First-principles data

We ran r²SCAN+U on PbCuF6 [P-1] and found that its bulk modulus B is 28 GPa.
When CsSn2(AsO4)3 [R-3c] is calculated with r2SCAN meta-GGA, the mean atomic volume is 15.5 Å^3/atom.
We ran r2SCAN meta-GGA on the (11-21) surface of C40 TaSi2 [P6422] and found that its work function is 4.40 eV. Experiment gives TaSi2 (P6222) a work function of 4.71 eV (298 K).
When MgMoN2 [P63/mmc] is calculated with r2SCAN meta-GGA, the calculated bandgap is 0.84 eV.
We ran r2SCAN meta-GGA on Cr3GaN [P-4m2] and found that its bulk modulus B is 128 GPa.
When an alpha-Nb2C(1 0 0) slab [Pnma] is calculated with r2SCAN meta-GGA, the γ_surf is 3.30 J/m2.
We ran r2SCAN meta-GGA on MgAl2GeN4 [I-42m] and found that its bulk modulus B is 189 GPa.
When Ti2Pd2Cu [Cmcm] is calculated with r2SCAN meta-GGA, the mean atomic volume is 14.9 Å^3/atom.
We ran r²SCAN, Reuss's bound at 300 K on B6O [R-3m] and found that its r2SCAN Reuss-averaged bulk modulus at 300 K is 224.9 GPa. In experiments on it, the bulk modulus is 243 GPa (polycrystal, 99% dense, pulse-echo ultrasound).
We ran HSE06 hybrid DFT on BaW2TeO9 [P21] and found that its calculated minimum vertical gap between the valence and conduction bands is 4.75 eV and its calculated Eg (with SOC) is 4.54 eV.
We ran r2SCAN meta-GGA on the (11-1) surface of Ag2B2Te3S [C2] and found that its γ_surf is 0.21 J/m2.
We ran r2SCAN meta-GGA on an YMg4Pd15(1 1 3) slab [P4/mmm] and found that its γ_surf is 1.49 J/m2.